Computed values

## NaAgO in F-43m, #216, (110) face, film thickness 4.0 Å
RPBE results
remark: doubtful: it includes the strain energy of another functional's geometry
surface energy: 0.3 J/m²

## Li2NbVF6 in R3, #146
GGA-PBEsol results
remark: doubtful
ρ: 4.412 g/cm3
nearest-neighbor distance averaged over all atoms: 1.986 Å
a: 4.993 Å
unit-cell parameter c: 14.21 Å
average bond length from V to its 6 closest atoms: 2.057 Å
average bond length from Nb to its 6 closest atoms: 2.138 Å

## tetragonal SnF2, (001) face, film thickness 10.2 Å
GGA-PBEsol results
conduction band minimum below the vacuum level: 2.6 eV

## TaNbN in P3m1, #156, (11-20) face, film thickness 6.2 Å
GGA-PBEsol results
average DOS within approximately ±0.2 eV of the Fermi level: 0.777 states/eV per atom

## IrSi2, (111) film, about 10 Å thick, with Ge for the outermost Si
BLYP results
remark: doubtful
electron work function: 4.1 eV

## InAuPdSn in P3m1, #156, (11-20) face, film thickness 8.4 Å
r²SCAN results
electron work function: 4.4 eV

## alpha-Sc, (0001) face, film thickness 20.6 Å
GGA-PBE results
average DOS within approximately ±0.2 eV of the Fermi level: 2.357 states/eV per atom

## InAlPAs in Pm
B3LYP results
calculated VBM–CBM gap: 2.2 eV

## B3 AlAs
r²SCAN results
mean atomic volume: 23 Å^3/atom
experimental value: volume = 22.67 Å³/atom (diffraction)

## Hg3Zn3SeTe5 in P3m1, #156, V_Te (q = 0) (site 4 of 5), 36-site supercell, all Δμ = 0 relative to the elemental phases
SevenNet-0 (machine-learned potential) results
E_form: 1.5 eV

## CoNi2S4 in I4_1/amd, #141
GGA-PBEsol results
a: 6.534 Å
unit-cell parameter c: 9.240 Å

## Ni2GeSi in Pmn21, (100) surface, 5.1 Å film
GGA-PBE results
surface energy: 1.5 J/m²

## BiSb3Se2Te4 in Cm, #8, (010) face, film thickness 4.2 Å
GGA-PBEsol results
calculated VBM–CBM gap: 1.3 eV

## Pt3Si2 in Cmcm
r²SCAN results
remark: doubtful: it includes the strain energy of another functional's geometry
E_f: -0.7 eV/atom

## 4H-Ge, Sb_Ge (site 1 of 2), site fraction 1/32
GGA-PBE results
remark: doubtful
substitutional energy: 0.5 eV

## CuGaSSe in P3m1, #156
PET-MAD-S 1.6 (machine-learned potential) results
mean atomic volume: 21 Å^3/atom